According to r2SCAN+rVV10, TlFe2S2 (Cmmm) has a site magnetic moment (max.) of 2.92 μB, a spontaneous magnetization of 0.00 T and a magnitude of the spin polarization at the Fermi level of 0.0 %. At the r2SCAN+U level, SmCrTeO6 (P-31c) (remark: 4f moments left out) shows a site magnetic moment (max.) of 2.43 μB, a spontaneous magnetization of 0.00 T and an energy of the lowest non-ferromagnetic order relative to the ferromagnetic state of -5 meV per magnetic atom. According to r2SCAN+U, cobalt tetrafluoride (Fdd2, No. 43) has a site magnetic moment (max.) of 2.28 μB, a spontaneous magnetization of 0.00 T and an energy of the lowest non-ferromagnetic order relative to the ferromagnetic state of -6 meV per magnetic atom. According to r2SCAN+U, the barium lanthanum nickel oxide BaLaNiO$_{4}$ (I4mm, No. 107) (remark: the magnetic order is undecided) has a site magnetic moment (max.) of 1.25 μB, a spontaneous magnetization of 0.12 T, a magnitude of the spin polarization at the Fermi level of 100 % and an energy of the lowest non-ferromagnetic order relative to the ferromagnetic state of 2.8 meV per magnetic atom. According to r2SCAN+rVV10, the niobium molybdenum iodide NbMoI$_{8}$ (Cc, No. 9) (remark: the magnetic order is undecided) has a site magnetic moment (max.) of 1.65 μB, a spontaneous magnetization of 0.00 T, a magnitude of the spin polarization at the Fermi level of 0.0 % and an energy of the lowest non-ferromagnetic order relative to the ferromagnetic state of -3 meV per magnetic atom. According to r2SCAN+U+rVV10, vanadium(III) fluoride (Pnma, No. 62) has a site magnetic moment (max.) of 1.54 μB, a spontaneous magnetization of 0.47 T and an energy of the lowest non-ferromagnetic order relative to the ferromagnetic state of 6 meV per magnetic atom. At the DFT-r2SCAN level, HfNiBC (Cmcm, No. 63) (remark: the magnetic order is undecided) shows a site magnetic moment (max.) of 0.25 μB, a spontaneous magnetization of 0.09 T, a magnitude of the spin polarization at the Fermi level of 11 % and an energy of the lowest non-ferromagnetic order relative to the ferromagnetic state of 2 meV per magnetic atom. Experimentally, KFeS2 (phase not stated) has an ordered moment of 2.37 μB (single crystal, for Fe, 77 K, neutron diffraction). According to DFT-PBE, potassium dithioferrate (I-42d, No. 122) has a site magnetic moment (max.) of 2.92 μB, a spontaneous magnetization of 0.00 T and an energy of the lowest non-ferromagnetic order relative to the ferromagnetic state of -404.5 meV per magnetic atom. At the DFT-PBE level, the sodium iron bismuth arsenide Na$_{4}$FeBi$_{4}$As (I4/mmm, No. 139) shows a site magnetic moment (max.) of 1.48 μB, a spontaneous magnetization of 0.06 T, a magnitude of the spin polarization at the Fermi level of 10 % and an energy of the lowest non-ferromagnetic order relative to the ferromagnetic state of 0.0 meV per magnetic atom. At the r2SCAN+U level, Tl2PaUO6 (Fm-3m) (remark: the magnetic order is undecided) shows a site magnetic moment (max.) of 0.91 μB, a spontaneous magnetization of 0.00 T and an energy of the lowest non-ferromagnetic order relative to the ferromagnetic state of 0.0 meV per magnetic atom. According to r2SCAN+U, the barium cobalt oxide Ba$_{2}$Co$_{2}$O$_{5}$ (P4/mmm, No. 123) has a site magnetic moment (max.) of 2.77 μB, a spontaneous magnetization of 0.00 T and an energy of the lowest non-ferromagnetic order relative to the ferromagnetic state of -189 meV per magnetic atom. According to DFT-r2SCAN, CsV$_{2}$OS$_{2}$ (P4/mmm, No. 123) has a site magnetic moment (max.) of 1.61 μB, a spontaneous magnetization of 0.00 T, a magnitude of the spin polarization at the Fermi level of 0.0 % and an energy of the lowest non-ferromagnetic order relative to the ferromagnetic state of -219 meV per magnetic atom. According to r2SCAN+rVV10, the lithium cadmium iron sulfide Li$_{3}$Cd$_{2}$Fe$_{3}$S$_{8}$ (Cc, No. 9) has a site magnetic moment (max.) of 3.56 μB, a spontaneous magnetization of 0.17 T and an energy of the lowest non-ferromagnetic order relative to the ferromagnetic state of -256 meV per magnetic atom. At the r2SCAN+rVV10 level, cesium chromium tribromide (Cmcm, No. 63) shows a site magnetic moment (max.) of 3.49 μB and a spontaneous magnetization of 0.00 T. According to r2SCAN+rVV10, YbCrSb (P4/nmm) has a site magnetic moment (max.) of 3.75 μB, a spontaneous magnetization of 0.00 T, a magnitude of the spin polarization at the Fermi level of 0.0 % and an energy of the lowest non-ferromagnetic order relative to the ferromagnetic state of -466 meV per magnetic atom. Experiment gives Fe4CoB2P (alloy, tetragonal Cr5B3 type, I4/mcm) a saturation moment per atom of 0.8387 μB (5 K, SQUID magnetometry). At the DFT-r2SCAN level, Fe4CoB2P (I4/mcm) shows a site magnetic moment (max.) of 2.12 μB, a spontaneous magnetization of 1.44 T, a magnitude of the spin polarization at the Fermi level of 54 % and an energy of the lowest non-ferromagnetic order relative to the ferromagnetic state of 6 meV per magnetic atom.